First-principles data

compound; system; method; result; observed
Cr₃Se₄; two-dimensional (2D) nanosheet; DFT (LDA); "DOS near EF (about ±0.2 eV) 0.479 states/eV per atom; spin polarisation in the vicinity of the Fermi level 85.28 %; maximum site-projected spin moment 3.825 Bohr magnetons"; -
monoclinic CoAs₂; -; DFT (PBEsol); cell volume per atom 15.0 Å3/atom; volume 15.42 Å³/atom (diffraction)